Simulation summary

Task: estimate the PBEsol result for LuRe6Sn6 in P6/mmm, no. 191 (-1.2% (0001) biaxial strain).
Answer: length of lattice vector a 5.398 Å, lattice constant c 9.360 Å, density 14.09 g/cc, mean NN distance 2.789 Å, distance from lutetium to the closest atom in its first coordination shell 3.117 Å and maximum first-shell Lu–neighbour separation r_max 3.548 Å

Task: estimate the LDA result for V2W3C2N3 in Pm, no. 6 (-3% (001) biaxial strain).
Answer: length of lattice vector a 4.723 Å, b lattice parameter 2.659 Å, lattice constant c 7.543 Å, density 13.28 g/cc, mean NN distance 2.065 Å and distance from tungsten to the closest atom in its first coordination shell 2.091 Å

Task: estimate the PBE result for a free-standing 2D crystal of SnGeS2Se2.
Answer: length of lattice vector a 3.663 Å, b lattice parameter 6.347 Å, mean NN distance 2.542 Å and separation of the outermost nuclei along the surface normal 3.212 Å

Q: What does PBE+U give for BaSrGd4O8 in Pmc2_1, no. 26?
A: The length of lattice vector a is 3.513 Å, the b lattice parameter is 12.28 Å and the lattice constant c is 10.43 Å.

Task: estimate the r2SCAN result for Rb2Pd3Se4 in Fddd, no. 70 (ε_[010] = +1%, uniaxial).
Answer: length of lattice vector a 6.370 Å, b lattice parameter 11.28 Å, lattice constant c 27.56 Å, density 5.409 g/cc, mean NN distance 2.737 Å and distance from palladium to the closest atom in its first coordination shell 2.467 Å
Experiment gives Rb2Pd3Se4 (Fddd) a = 6.353, b = 11.076, c = 27.092 Å (powder X-ray diffraction, on the paper's own axes).

Task: estimate the PBE+D3(BJ) result for Hf2S2SeTe in Pm, no. 6 (ε_[010] = -1%, uniaxial).
Answer: length of lattice vector a 6.262 Å, b lattice parameter 3.537 Å, lattice constant c 13.00 Å, density 7.242 g/cc, mean NN distance 2.595 Å and distance from tellurium to the closest atom in its first coordination shell 2.836 Å

Task: estimate the PBE+D3(BJ) result for W3MoS8 in Imm2, no. 44 (+1% (010) biaxial strain).
Answer: length of lattice vector a 3.184 Å, b lattice parameter 24.15 Å, lattice constant c 5.515 Å, density 7.079 g/cc, mean NN distance 2.411 Å and distance from molybdenum to the closest atom in its first coordination shell 2.408 Å

Q: What does PBE give for TaCr7Co4As12 in Pm, no. 6?
A: The length of lattice vector a is 5.571 Å, the b lattice parameter is 3.501 Å, the lattice constant c is 18.45 Å and the ∠(a, c) of the conventional cell is 90.00 °.

Q: What does LDA give for MgS in P63mc (-2.4% biaxial strain in the (0001) plane)?
A: The length of lattice vector a is 3.877 Å, the lattice constant c is 13.14 Å, the density is 2.189 g/cc, the mean NN distance is 2.400 Å, the distance from magnesium to the closest atom in its first coordination shell is 2.399 Å and the maximum first-shell Mg–neighbour separation r_max is 2.420 Å.
As measured, unstrained MgS (Fm-3m) has a density of 2.68 g/cm³ (pycnometry).

Task: estimate the PBEsol result for NiCu3 in C2/m, no. 12 (+2.25% (001) biaxial strain).
Answer: length of lattice vector a 8.474 Å, b lattice parameter 2.562 Å, lattice constant c 4.238 Å, density 9.221 g/cc, mean NN distance 2.470 Å and distance from copper to the closest atom in its first coordination shell 2.464 Å

Task: estimate the PBE+D3(BJ) result for zirconium tetrachloride in C2/c, no. 15 (remark: doubtful).
Answer: length of lattice vector a 12.04 Å and b lattice parameter 7.333 Å

Task: estimate the LDA result for marcasite iron(II) disulfide (ε_[001] = -0.8%, uniaxial).
Answer: length of lattice vector a 4.362 Å, b lattice parameter 5.313 Å, lattice constant c 3.300 Å, density 5.210 g/cc, mean NN distance 2.182 Å and distance from iron to the closest atom in its first coordination shell 2.182 Å
Measurements on FeS2 (Pnnm) find a = 4.445, b = 5.425, c = 3.386 Å (diffraction, on the paper's own axes). Measurements on unstrained FeS2 (marcasite, Pnnm) find a density of 4.887 g/cm³ (specific gravity).

Q: What does PBE give for a free-standing 2D crystal of indium monoselenide?
A: The length of lattice vector a is 4.085 Å, the mean NN distance is 2.682 Å, the separation of the outermost nuclei along the surface normal is 5.380 Å, the distance from indium to the closest atom in its first coordination shell is 2.682 Å and the maximum first-shell In–neighbour separation r_max is 2.826 Å.

Task: estimate the PBEsol result for Pd3Ni3GeSi2 in Pm, no. 6.
Answer: length of lattice vector a 6.210 Å, b lattice parameter 3.385 Å, lattice constant c 6.234 Å, density 9.045 g/cc, mean NN distance 2.345 Å and ∠(a, c) of the conventional cell 119.0 °

Task: estimate the r2SCAN result for CdMgSSe in P3m1 (at 4 GPa).
Answer: length of lattice vector a 4.085 Å, lattice constant c 6.680 Å, density 4.263 g/cc, mean NN distance 2.475 Å and average nearest-neighbor distance at the 4-coordinate Mg site 2.460 Å

Q: What does PBEsol give for TaW2 in Fmmm, no. 69 (ε_[001] = +1.2%, uniaxial)?
A: The length of lattice vector a is 3.172 Å, the b lattice parameter is 4.516 Å, the lattice constant c is 13.66 Å, the density is 18.62 g/cc, the mean NN distance is 2.734 Å and the distance from tungsten to the closest atom in its first coordination shell is 2.721 Å.

Q: What does PBE give for In7GaAsSb7 in R3m, no. 160 (ε_[0001] = +2.4%, uniaxial)?
A: The length of lattice vector a is 4.602 Å, the lattice constant c is 92.64 Å, the density is 5.280 g/cc, the mean NN distance is 2.816 Å, the distance from gallium to the closest atom in its first coordination shell is 2.739 Å and the maximum first-shell Ga–neighbour separation r_max is 2.783 Å.

Task: estimate the PBEsol result for Si3C2Ge in Cmc2_1, no. 36.
Answer: length of lattice vector a 3.034 Å, b lattice parameter 20.40 Å, lattice constant c 5.069 Å, density 3.829 g/cc, mean NN distance 1.977 Å and distance from carbon to the closest atom in its first coordination shell 1.870 Å

Task: estimate the PBE+U result for Cs2LiGdCl6 in Fm-3m, no. 225.
Answer: length of lattice vector a 10.68 Å
In the lab, it shows a = 10.534 Å (elpasolite (cubic K2NaAlF6 type), powder X-ray diffraction).

Q: What does PBE+U give for Fe2HgN2O8 in Fddd, no. 70?
A: The length of lattice vector a is 7.030 Å, the b lattice parameter is 11.12 Å and the lattice constant c is 15.26 Å.

Q: What does PBEsol give for GaBP2 in P3m1, no. 156 (-1.6% (0001) biaxial strain)?
A: The length of lattice vector a is 3.432 Å, the lattice constant c is 5.933 Å, the density is 3.909 g/cc, the mean NN distance is 2.062 Å, the distance from phosphorus to the closest atom in its first coordination shell is 1.971 Å and the maximum first-shell P–neighbour separation r_max is 2.328 Å.

Q: What does PBEsol give for SrAgAs in P63/mmc?
A: The length of lattice vector a is 4.490 Å, the lattice constant c is 8.297 Å, the density is 6.200 g/cc and the mean NN distance is 2.835 Å.
In the lab, it shows a = 4.528, c = 8.294 Å (powder XRD).

Task: estimate the PBE result for WMo2Ni2 in C2/m, no. 12.
Answer: length of lattice vector a 8.805 Å, b lattice parameter 2.634 Å, lattice constant c 6.682 Å, density 11.74 g/cc, mean NN distance 2.604 Å and ∠(a, c) of the conventional cell 115.8 °

Q: What does PBE give for Zr2CN in P-3m1, no. 164?
A: The length of lattice vector a is 3.238 Å, the lattice constant c is 5.566 Å, the density is 6.849 g/cc and the mean NN distance is 2.325 Å.

Task: estimate the PBE result for Fe4O5 in Cmcm, no. 63 (remark: not the ground state).
Answer: length of lattice vector a 2.857 Å, b lattice parameter 9.791 Å, lattice constant c 13.04 Å, density 5.524 g/cc and mean NN distance 2.025 Å
In experiments on it, a = 2.896, b = 9.822, c = 12.581 Å (diffraction, on the paper's own axes).

Q: What does PBEsol give for GeSi3O8 in C2 (-1% biaxial strain in the (001) plane)?
A: The length of lattice vector a is 7.010 Å, the b lattice parameter is 7.002 Å, the lattice constant c is 6.970 Å, the density is 2.766 g/cc, the mean NN distance is 1.645 Å and the distance from oxygen to the closest atom in its first coordination shell is 1.630 Å.

Task: estimate the PBEsol result for Pb2SbVO6 in Amm2, no. 38 (ε_[010] = +2%, uniaxial).
Answer: length of lattice vector a 8.013 Å, b lattice parameter 5.739 Å, lattice constant c 5.666 Å, density 8.707 g/cc, mean NN distance 2.058 Å and distance from oxygen to the closest atom in its first coordination shell 1.923 Å

Task: estimate the PBEsol result for lithium niobite (LiNbO2) (-0.5% (11-20) biaxial strain).
Answer: length of lattice vector a 2.882 Å, lattice constant c 10.34 Å, density 5.869 g/cc, mean NN distance 2.095 Å, distance from niobium to the closest atom in its first coordination shell 2.119 Å and maximum first-shell Nb–neighbour separation r_max 2.125 Å
Experiment gives unstrained LiNbO2 (P63/mmc) a = 2.921, c = 10.459 Å (diffraction).

Task: estimate the PBE result for Sn3Ge3N8 in Pm (+2.25% biaxial strain in the (100) plane).
Answer: length of lattice vector a 8.415 Å, b lattice parameter 3.359 Å, lattice constant c 8.729 Å, density 5.364 g/cc, mean NN distance 1.925 Å and distance from tin to the closest atom in its first coordination shell 2.016 Å

Task: estimate the rVV10 result for CdI2-type iridium ditelluride.
Answer: length of lattice vector a 4.016 Å, lattice constant c 5.565 Å, density 9.558 g/cc and mean NN distance 2.709 Å
When it is measured, a = 3.93, c = 5.393 Å (CdI2 type) and the density is 10.3 g/cm³ (X-ray density).

Task: estimate the rVV10 result for HfPtS2Se2 in P2/m.
Answer: length of lattice vector a 6.000 Å, b lattice parameter 3.726 Å, lattice constant c 6.167 Å, density 7.201 g/cc, mean NN distance 2.528 Å and ∠(a, c) of the conventional cell 94.88 °

Q: What does PBEsol give for InAuS3 in Cc, no. 9 (+1.5% (001) biaxial strain)?
A: The length of lattice vector a is 5.971 Å, the b lattice parameter is 12.81 Å, the lattice constant c is 6.389 Å, the density is 5.715 g/cc, the mean NN distance is 2.398 Å and the distance from sulfur to the closest atom in its first coordination shell is 2.345 Å.